tetragonal ordered Ta0.5Nb0.5Co3 (P4/mmm), +2.4% biaxial strain in the (100) plane by DFT (r2SCAN) -> average volume per atom 12.0 Å3/atom
hexagonal Ta2N (tantalum heminitride) (P6_3/mmc) by PET-MAD-S 1.6 (machine-learned potential) -> enthalpy of formation -0.81 eV per atom; vs measured: Ta2N (phase not stated): formation enthalpy -65 kcal/mol (298 K)
LiNbO3-type lithium metatantalate by DFT-PBEsol -> cell length a 5.140 Å, lattice constant c 13.77 Å, mass per unit volume 7.460 g/cm^3, average nearest-neighbor distance ⟨d_NN⟩ 1.940 Å, shortest Li–neighbor distance in the first coordination shell 2.039 Å, longest Li bond length in the first coordination shell 2.279 Å; vs measured: a = 5.154, c = 13.776 Å (ferroelectric rhombohedral R3c, 300 K, hexagonal setting, neutron powder diffraction), density 7.4564 g/cm³ (single crystal)
trigonal ScInAlN3 (P3m1), +1% biaxial strain in the (0001) plane by r2SCANh -> theoretical bandgap energy 2.86 eV